{"compound": "sodium europium molybdenum oxide (NaEuMo₂O₈)", "space_group": "I4̄m2", "method": "the Hubbard-I limit (on PBEsol, with multiplets scaled to measurement)", "CT energy (filled bands → 4f) [eV]": 3.4, "rare-earth valence (Hubbard-I)": 3}
{"compound": "EuAsO₄", "space_group": "Cmcm", "method": "the Hubbard-I limit (on PBEsol, with multiplets scaled to measurement)", "CT energy (filled bands → 4f) [eV]": 3.2, "rare-earth valence (Hubbard-I)": 3}